DFT results

Formula; Symmetry; observed; Functional; Remark; Atomic volume [Å³ per atom]
Ag2GeSSe2; Cmc2_1; -; r²SCAN; -; 24
ZnCdO4; P21/c; -; WC; -; 11
GePt2SiZr2; R3m; -; PBE0; -; 19
Hg3Mg6S2Se4Te3; Cm; -; PET-OMat-S (machine-learned potential); -; 29
Sc2SnZn2; P4/mbm; -; PBEsol; -; 19
Cl6Cs2Ru; Fm-3m; -; SevenNet-l3i5 (machine-learned potential); -; 32
La3LuNi4Sn2; Amm2; -; PBEsol; -; 21
TiAg2Al; Fm-3m; -; HSE06; -; 16
Ba2Sr2IrS6; R32; -; AM05; -; 25
Cs2Se4SrZn2; C2/m; -; MACE-MPA-0+D3(BJ) (machine-learned potential); -; 31
Br3CaCd2Sb; P4/mmm; -; PBEsol; -; 29
IrSi2Ti2; P4/mbm; -; SevenNet-0 (machine-learned potential); -; 15
InAsS3; Immm; -; PBEsol; doubtful: it relaxed to a cell whose proportions differ from the given one's by over 8%; 24
Se8Sn2TaV; P2/m; -; r2SCAN+D3(BJ); -; 24
AgAu5O4; C2/m; -; PBEsol; -; 16
Pb2CdO2Cl2; C2/m; -; rVV10; -; 22
InPSr; P4/nmm; -; PBEsol; -; 28
Hg2U; P6/mmm; volume 23.00 Å³/atom (diffraction); MACE-MPA-0 (machine-learned potential); -; 23
GeSiC; Cm; -; r²SCAN; -; 14
LaRh; P2_1/m; -; TM; -; 23
Ag2PdY3; P4/mmm; -; PBEsol; -; 22
CuSn4Ti; P4/mcc; -; r²SCAN; -; 21
IrSbS; Pca21; volume 18.23 Å³/atom (diffraction); r2SCAN+rVV10; -; 18
Ag2Pd2Zn; I4/mmm; -; SG4; -; 15
Hf2Nb2Zn; I4/mmm; -; r²SCAN; -; 19
PbSn5SeS5; P1; -; PET-MAD-S 1.6 (machine-learned potential); -; 27
HfSiTa; P4/mbm; -; HSE03; -; 17
Cd3MgTe6Zn2; Cm; -; r²SCAN; -; 33
GaInPd4ScZn; Immm; -; PBEsol; -; 16
MoPd2; Immm; -; PBEsol; -; 15
AgAlSe2; P-4m2; AgAlSe2 (I-42d): volume 23.83 Å³/atom (diffraction); HSE06; -; 25
MoCrMnAl; F-43m; -; SevenNet-0 (machine-learned potential); -; 13